Simulation summary

Fe3Ge [Pm-3m]
functional: r2SCAN meta-GGA
density of states within about 0.2 eV of the Fermi energy: 0.396 states/eV per atom
average electron speed at the Fermi level: 5.269 10⁵ m/s
spin polarisation near the Fermi level: 8.80 %
highest spin moment of any atom: 2.728 μ_B
experimental value: ordered moment 2.2 μB (for Fe, by magnetisation measurements)

A15 Cr3Ge
functional: DFT (PBEsol)
density of states within about 0.2 eV of the Fermi energy: 0.744 states/eV per atom